Computed values

Within PBE, TiVW in Imma, no. 74 is found to have a volume of 16.1 Å³/atom.
GaYN2 in Cm, no. 8 was studied in PET-MAD-S 1.6 (machine-learned potential), where its volume equals 14.0 Å³/atom.
Within PBE, InScTe3 in Cc is found to have a volume of 37.3 Å³/atom.
half-Heusler ErNiBi was studied in PET-OMat-S (machine-learned potential), where its volume equals 22.3 Å³/atom.
Within PET-OMAD-S (machine-learned potential), ordered Hg0.75Zn0.25Te in P-4m2, no. 115 (ε_biax = +1.2% in the (001) plane) is found to have a volume of 33.1 Å³/atom.
Within rev-vdW-DF2, Ge2Y2Te5 in P-3m1, no. 164 (-1.5% [1-100] uniaxial strain) is found to have a volume of 30.7 Å³/atom.
Within PBE, ScAgO3 in P63cm, no. 185 (at 8 GPa) is found to have a volume of 12.0 Å³/atom.
BaFe2HfO6 in P4/mmm, no. 123 was studied in PBEsol, where its volume equals 10.5 Å³/atom.
Li2MnSiO4 in Fmm2, no. 42 (ε_biax = -1% in the (100) plane) was studied in MACE-MPA-0 (machine-learned potential), where its volume equals 10.7 Å³/atom. In the lab, unstrained Li2MnSiO4 (Pmn21) shows a volume of 10.52 Å³/atom (295 K, diffraction).
Mo3CrN4 in P2/m, no. 10 was studied in PET-OMat-S (machine-learned potential), where its volume equals 9.6 Å³/atom.
Within PET-MAD-S 1.6 (machine-learned potential), ordered Sn0.5Si0.5O2 in Pnc2, no. 30 is found to have a volume of 9.8 Å³/atom.
Within SevenNet-l3i5 (machine-learned potential), YP in Fm-3m, no. 225 is found to have a volume of 22.9 Å³/atom. As measured, it has a volume of 22.69 Å³/atom (diffraction).
Within r2SCAN, Mn5Si3 in P63/mcm (+3% biaxial strain in the (0001) plane) is found to have a volume of 11.4 Å³/atom. When unstrained Mn5Si3 (P63/mcm) is measured, the volume is 12.38 Å³/atom (diffraction).
Within PET-OMat-S+D3(BJ) (machine-learned potential), ordered Hf0.75Zr0.25O2 in C2/m, no. 12 is found to have a volume of 12.6 Å³/atom.
In2GaAlSe6 in R3 was studied in PBEsol, where its volume equals 23.0 Å³/atom.
cubic GaN (ε_biax = +2% in the (001) plane) was studied in PBEsol, where its volume equals 11.6 Å³/atom. Experimentally, unstrained GaN (P63mc) has a volume of 11.52 Å³/atom (diffraction).